First-principles data

formula	symmetry	system	expt.	method	remark	result
Cu₈Sb	-	thin (110)-oriented layer, about 11 Å thick	-	r²SCAN	-	density of states within about 0.2 eV of the Fermi energy 0.295 states/eV per atom
Ti₅In	-	thin (010)-oriented layer, about 12 Å thick	-	LDA (VWN)	-	density of states within about 0.2 eV of the Fermi energy 1.647 states/eV per atom
rhombohedral La₂Rh	R3̄m	(112̄0) slab, 4.2 Å film	-	r²SCAN	-	density of states within about 0.2 eV of the Fermi energy 1.474 states/eV per atom
tetragonal NbV₄Fe₅	P4/mmm	(110) slab, 4.0 Å film	-	PBEsol	doubtful	density of states within about 0.2 eV of the Fermi energy 0.984 states/eV per atom; spin polarisation near the Fermi level -15.56 %; largest on-site spin moment 1.044 μ_B
Ni5Al3	Pbam	(100) surface, 9.9 Å film	-	r2SCAN+rVV10	-	density of states within about 0.2 eV of the Fermi energy 0.536 states/eV per atom
HfVO4	-	(001) film, about 10 Å thick ({110} on the underlying tetragonal axes)	-	LDA	-	density of states within about 0.2 eV of the Fermi energy 0.368 states/eV per atom; spin polarisation near the Fermi level 99.85 %; largest on-site spin moment 1.233 μ_B
tetragonal SrAu₅Ga	I4̄m2	(100) slab, 10.7 Å film	-	HSE06	-	density of states within about 0.2 eV of the Fermi energy 0.248 states/eV per atom
Zr8Au	I4/mmm	-	-	r2SCAN+SOC	-	density of states within about 0.2 eV of the Fermi energy 1.239 states/eV per atom
tetragonal VRhNiZn	P4mm	(110) slab, 3.8 Å film	-	HSE06	-	density of states within about 0.2 eV of the Fermi energy 0.377 states/eV per atom
rhombohedral Pt₂Cu₃Al₂	R3m	(112̄0) slab, 5.5 Å film	-	r²SCAN	-	density of states within about 0.2 eV of the Fermi energy 0.365 states/eV per atom
rhombohedral Pt₄Ag	R3̄m	-	-	r2SCAN+SOC	-	density of states within about 0.2 eV of the Fermi energy 1.131 states/eV per atom
rock-salt neodymium(III) nitride	-	-	ordered moment 2.69 μB (for Nd, powder neutron diffraction)	LDA	-	density of states within about 0.2 eV of the Fermi energy 4.803 states/eV per atom; mean Fermi velocity ⟨v_F⟩ 0.462 10⁵ m/s; spin polarisation near the Fermi level 97.72 %; largest on-site spin moment 2.868 μ_B
tetragonal Ti₂Au	I4/mmm	-	-	HSE03	-	density of states within about 0.2 eV of the Fermi energy 0.317 states/eV per atom; mean Fermi velocity ⟨v_F⟩ 5.221 10⁵ m/s
rhombohedral Ti₂CSb	R3̄m	(112̄0) slab, 9.6 Å film	-	SCAN+rVV10	-	density of states within about 0.2 eV of the Fermi energy 0.634 states/eV per atom
MgScAu2	P63/mmc	(11-20) surface, 11.3 Å film	-	vdW-DF2	-	density of states within about 0.2 eV of the Fermi energy 0.807 states/eV per atom
tetragonal ZrMnPt₂	I4/mmm	(100) slab, 6.0 Å film	-	PBEsol	-	density of states within about 0.2 eV of the Fermi energy 0.950 states/eV per atom; spin polarisation near the Fermi level -21.56 %; largest on-site spin moment 4.207 μ_B